Co$_{2}$Ga$_{4}$Sc in R$\bar{3}$m, rhombohedral / r²SCAN / single-crystal elastic constant C33: 194.5 GPa / single-crystal elastic constant C44: 49.58 GPa / VRH Poisson's ratio: 0.323 / longitudinal acoustic velocity (polycrystalline average): 5.258 km s⁻¹ / aggregate shear-wave velocity V$_{S}$: 2.687 km s⁻¹ / Debye temperature from elastic constants: 367.5 K
tetragonal CHN in I4mm, at 2 GPa / rVV10 (remark: doubtful) / hole effective mass (harmonic mean over directions): 2.177 m0
CdO$_{4}$Rb$_{2}$Ti in I$\bar{4}$, tetragonal / vdW-DF3-opt2 / average volume per atom: 18.5 Å3/atom
Ti2Au2AlGa in P-4m2 / PBEsol / E$_{form}$: -0.45 eV/atom
C$_{3}$H$_{5}$AuClN in P2$_{1}$/m, monoclinic / LDA / calculated minimum direct energy gap: 3.796 eV
O$_{2}$SrZn in R$\bar{3}$m, rhombohedral / HSE06 / calculated electronic band gap: 3.80 eV [lab value: O2SrZn (Pnma): band gap 3.95 eV (nanostructure, optical absorption edge)]
MnSn$_{6}$ in Cmcm, orthorhombic / SCAN+rVV10 / magnetic moment per atom: 0.54 μB/atom
Ge3As2Sb in C2/m, +3% biaxial strain in the (001) plane, other dimensions held / HSE06+D3 / calculated minimum direct energy gap: 0.667 eV / E$_{strained}$ − E$_{unstrained}$: 13.39 meV atom⁻¹ / avg. in-plane stress (+ = tension): 2.699 GPa
S$_{2}$Se$_{2}$TaTi, isolated sheet / MS2 (remark: doubtful) / work function: 5.81 eV
Al$_{4}$DyNb$_{2}$ in I4/mmm, tetragonal / r²SCAN / density of states N(E) averaged over approximately E$_{F}$ ± 0.2 eV: 1.454 states/eV per atom / spin polarization near the Fermi level: -64.66 % / maximum site-projected spin moment: 4.802 Bohr magnetons
Hf$_{3}$S$_{5}$Se$_{3}$Sn in P3m1, trigonal / LDA / calculated electronic band gap: 0.39 eV
AlLuTe$_{4}$Zn in I$\bar{4}$, tetragonal / LDA / hole effective mass (harmonic mean over directions): 1.609 m0
CuFSe in C2/m, monoclinic / rVV10 / average volume per atom: 17.4 Å3/atom
CdPb$_{3}$Se$_{4}$ in I4/mmm, tetragonal, I4mm-ordered / GFN1-xTB (tight binding) / average volume per atom: 25.8 Å3/atom
HfGaB4 in Immm / MS2 (remark: doubtful: it includes the strain energy of another functional's geometry) / E$_{form}$: -0.30 eV/atom
GeSb3 in R-3m / r²SCAN / average volume per atom: 29.2 Å3/atom